r²SCAN gives ZrNbSi2SbSe (space group P4/nmm) a shear modulus of elasticity of 89 GPa and a tensile modulus of 214 GPa.
DD-RSH-CAM with spin-orbit coupling predicts that CdZnGe2P4 (space group I-4) has a computed band gap of 1.90 eV.
r²SCAN gives GeB31CN31 (space group R3m) a shear modulus of elasticity of 379 GPa and a tensile modulus of 853 GPa.
r2SCAN+rVV10 gives TiNb3S6 (space group P6322) a shear modulus of elasticity of 73 GPa and a tensile modulus of 176 GPa.
PBEsol predicts that YAl2 (space group I41/amd) (compare: structure) has a volume V from the PBE functional revised for solids (PBEsol) of 22.03 Å³/atom and an E_form at the PBEsol level of -0.398 eV per atom. In experiments on YAl2 (Fd-3m), the formation enthalpy is -0.554 eV per atom (give or take 0.026, at 298 K, by high-temperature Calvet calorimetry).
RPBE predicts that ThCu2As2 (space group Pnma) (slab: large) (remark: −0.61 eV on another face) has a CO adsorption energy using the revised PBE functional of Hammer, Hansen and Nørskov of -1.56 eV.
HSE06 predicts that HfTe4 (space group P4/nbm) has a computed smallest valence-to-conduction band separation at the same k-point of 0.88 eV and a computed fundamental gap including spin–orbit effects of 0.00 eV.
r²SCAN gives Hf4Sn2N3 (space group C2/m) a shear modulus of elasticity of 83 GPa and a tensile modulus of 207 GPa.
r2SCAN+rVV10, against HSE06's band edges predicts that the V_Te defect in NaLi2Al3Sb2Te2Br2 (space group P-4m2) has a donor CTL below the CB minimum of 1.61 eV, an acceptor ionisation energy (EA − EV) of 1.42 eV and a deepest defect energy level (above the VBM or below the CBM, whichever is closer) of 0.74 eV.
r²SCAN gives Fe3AlN4 (space group P-4m2) an average volume per atom of 10.9 Å³/atom.
HSE06 predicts that Hf3CoIrCuInSb2 (space group P3m1) has a computed band gap of 1.02 eV.
r²SCAN predicts that Ca3HfSnO7(010) (space group Cc) has a surface energy σ of 1.27 J m⁻².